Task: estimate the LAK result for cubic titania (Fd-3m, No. 227) (under biaxial strain of +2.4% in the (001) plane, other dimensions fixed).
Answer: energy difference ΔE with respect to the unstrained lattice 17.65 meV atom⁻¹ and average in-plane stress (tensile positive) 4.514 GPa

Q: What does PET-OMAD-S (machine-learned potential) give for tetragonal GaAl$_2$PAs$_2$ (I-4m2, No. 119)?
A: The bulk modulus B is 71 GPa.

Task: estimate the DFT-PBE result for orthorhombic Nb$_3$Ru$_6$Co$_2$Ni (Pmm2, No. 25) (8 GPa).
Answer: volume per atom 13.5 Å3/atom

Q: What does DFT-PBEsol give for Hf2Ge2PI (P4mm) (remark: doubtful)?
A: The mean density of states in a window of roughly ±0.2 eV centred on E$_F$ is 0.225 states/eV per atom.

Q: What does GW (G0W0 from PBEsol) give for trigonal AlGa$_2$N$_3$ (P-3m1, No. 164) (fixed AlSc$_2$N$_3$ cell)?
A: The calculated bandgap is 1.39 eV.
When AlGa2N3 (alloy, P63mc) is measured, the band gap is 4.09 eV (film, photoluminescence peak).

Q: What does DFT-PBEsol give for cubic Sc$_3$TiN$_4$ (Pm-3m, No. 221) (+2% strain applied along the [111] axis) (remark: doubtful)?
A: The mean density of states in a window of roughly ±0.2 eV centred on E$_F$ is 0.163 states/eV per atom.

Q: What does PET-OMAD-S (machine-learned potential) give for tetragonal niobium phosphide (I4$_1$md, No. 109)?
A: The volume per atom is 15.6 Å3/atom.

Q: What does PET-OMat-S (machine-learned potential) give for SnGeSi6 (P1) (P1 order with 67% unlike pairs)?
A: The formation energy is 0.08 eV/atom.

Task: estimate the DFT-PBEsol result for cubic PtTe (Fm-3m, No. 225) (remark: doubtful: it includes the strain energy of another functional's geometry).
Answer: formation energy -0.09 eV/atom

Q: What does PBE0 give for orthorhombic lithium manganese orthosilicate (Fmm2, No. 42)?
A: The calculated bandgap is 5.01 eV.

Q: What does DFT (LDA) give for orthorhombic Au$_3$Sb (Pmm2, No. 25)?
A: The mean density of states in a window of roughly ±0.2 eV centred on E$_F$ is 0.306 states/eV per atom and the Fermi-surface average of v$_F$ is 8.386 10⁵ m/s.

Task: estimate the GLLB-SC result for monoclinic SnGeSeTe (Pm, No. 6) (+0.8% strain applied along the [010] axis).
Answer: calculated bandgap 0.65 eV

Task: estimate the DFT-r2SCAN result for rhombohedral Zr$_5$C$_2$N$_3$ (R-3m, No. 166) (under biaxial strain of +3% in the (0001) plane, other dimensions fixed).
Answer: mean density of states in a window of roughly ±0.2 eV centred on E$_F$ 0.252 states/eV per atom, energy difference ΔE with respect to the unstrained lattice 39.65 meV atom⁻¹ and average in-plane stress (tensile positive) 16.07 GPa

Q: What does PET-MAD-S 1.6 (machine-learned potential) give for rhombohedral SnSi$_4$CGe$_4$ (R3m, No. 160)?
A: The formation energy is 0.34 eV/atom.

Q: What does DFT-r2SCAN give for Sn7Si9 (P3m1)?
A: The ρ$_{calc}$ is 4.284 g/cm³, the average distance from each atom to its closest neighbor is 2.526 Å, the a-axis lattice constant is 3.819 Å, the c-axis length is 33.25 Å and the average Sn-site bond length (4 nearest neighbors) is 3.063 Å.

Task: estimate the DFT-PBE result for InGaAlP3 (Imm2) (-1.5% biaxial strain in the (001) plane).
Answer: hole eff. mass (directional harmonic avg.) 0.231 m0, energy difference ΔE with respect to the unstrained lattice 3.760 meV atom⁻¹ and average in-plane stress (tensile positive) -1.774 GPa

Task: estimate the MACE-MPA-0 (machine-learned potential) result for BaCaTi2O6 (I-42m) (remark: without LO-TO splitting).
Answer: ω$_{max}$(Γ) 760 cm⁻¹

Task: estimate the DFT-PBEsol result for trigonal HfNb$_2$N$_3$ (P-3m1, No. 164).
Answer: a-axis lattice constant 3.118 Å, c-axis length 7.669 Å, ρ$_{calc}$ 10.45 g/cm³ and average distance from each atom to its closest neighbor 2.204 Å

Task: estimate the DFT-PBE result for TaMoC2 (P4/mmm).
Answer: lowest Γ-point phonon frequency excluding acoustic modes (imaginary reported as negative) 143.3 cm⁻¹

Task: estimate the DFT (LDA) result for tetragonal Zr$_3$HfO$_8$ (P4/mmm, No. 123).
Answer: volume per atom 10.5 Å3/atom

Task: estimate the DFT-PBE result for rhombohedral aluminium carbide (+1.2% strain applied along the [1-100] axis).
Answer: c-axis length 25.09 Å, ρ$_{calc}$ 2.911 g/cm³, average distance from each atom to its closest neighbor 1.975 Å, shortest C–neighbor distance in the first coordination shell 1.928 Å, maximum first-shell C–neighbour separation r$_{max}$ 2.210 Å and ⟨ε$_⊥$⟩ -0.259 %
Experiment gives unstrained Al4C3 (D71, R-3m) a density of 2.95 g/cm³. Experiment gives unstrained Al4C3 (D7_1, R-3m) a = 3.32, c = 24.95 Å.

Q: What does DFT-PBE give for trigonal NbSiC$_2$ (P3m1, No. 156) (8 GPa) (remark: doubtful: the average over energy may be far from the value at the Fermi level itself, and can even change the other way)?
A: The mean density of states in a window of roughly ±0.4 eV centred on E$_F$ is 0.258 states/eV per atom.

Task: estimate the r2SCAN+D3(BJ) result for trigonal W$_4$S$_3$Se$_4$Te (P3m1, No. 156).
Answer: a-axis lattice constant 3.274 Å, c-axis length 25.95 Å, ρ$_{calc}$ 8.787 g/cm³ and average distance from each atom to its closest neighbor 2.498 Å

Task: estimate the DFT (LDA) result for monoclinic GeSi$_2$O$_6$ (C2, No. 5) (+2.4% strain applied along the [100] axis).
Answer: average electron effective mass 0.60 m0